First-principles data

NiAs-type molybdenum mononitride (P6_3/mmc, #194), +1.5% biaxial strain parallel to (0001)
functional: GGA-PBE
electronic DOS in a window of about ±0.2 eV centered on the Fermi energy: 0.492 states/eV per atom
⟨vF⟩: 6.677 10⁵ m/s
E_strain: 8.628 meV atom⁻¹
mean biaxial stress (tension positive): 9.222 GPa

Mn5Co4Ni (P4/mmm)
functional: revTPSS
electronic DOS in a window of about ±0.2 eV centered on the Fermi energy: 0.727 states/eV per atom
spin polarization near the Fermi level: 70.04 %
highest spin moment of any atom: 3.208 μB

Ru2IrNi (P2/m, #10), pressurized to 5 GPa
functional: GGA-PBEsol
electronic DOS in a window of about ±0.2 eV centered on the Fermi energy: 1.189 states/eV per atom
⟨vF⟩: 3.952 10⁵ m/s

PdCdSi (Fmmm, #69), pressurized to 4.5 GPa
functional: GGA-PBEsol
electronic DOS in a window of about ±0.2 eV centered on the Fermi energy: 0.322 states/eV per atom

BaNaSi4 (P2/m, #10)
functional: GGA-PBEsol
electronic DOS in a window of about ±0.2 eV centered on the Fermi energy: 0.346 states/eV per atom

LaLiGa3 (I-4m2, #119), in the unit cell of LaCuGa3
functional: GGA-PBEsol
electronic DOS in a window of about ±0.2 eV centered on the Fermi energy: 0.304 states/eV per atom

InTe2 (P-3m1, #164), +1% biaxial strain parallel to (001)
functional: GGA-PBEsol
electronic DOS in a window of about ±0.2 eV centered on the Fermi energy: 0.578 states/eV per atom

L12 LuAl3 (Pm-3m), +2% biaxial strain in the (001) plane, other dimensions held
functional: r²SCAN
electronic DOS in a window of about ±0.2 eV centered on the Fermi energy: 0.333 states/eV per atom
E_strain: 9.334 meV atom⁻¹
mean biaxial stress (tension positive): 3.903 GPa

RuGa (Pm-3m), on the lattice of RuSi
functional: GGA-PBEsol
electronic DOS in a window of about ±0.2 eV centered on the Fermi energy: 0.778 states/eV per atom
⟨vF⟩: 5.344 10⁵ m/s
G_VRH: 138.8 GPa
VRH Young's modulus: 365.5 GPa
C11: 462.6 GPa
C12: 266.3 GPa

Pt3CoSi4 (Pm, #6)
functional: LDA
electronic DOS in a window of about ±0.2 eV centered on the Fermi energy: 0.264 states/eV per atom

L12 trinickel aluminide
functional: LDA
electronic DOS in a window of about ±0.2 eV centered on the Fermi energy: 0.937 states/eV per atom
⟨vF⟩: 2.349 10⁵ m/s
spin polarization near the Fermi level: -31.36 %
highest spin moment of any atom: 0.195 μB
experimental value: ordered moment = 0.075 μB (cubic Cu3Au type (L1_2), for Ni, magnetisation)

NbTi (Pm-3m, #221)
functional: rSCAN
electronic DOS in a window of about ±0.2 eV centered on the Fermi energy: 1.955 states/eV per atom
⟨vF⟩: 3.923 10⁵ m/s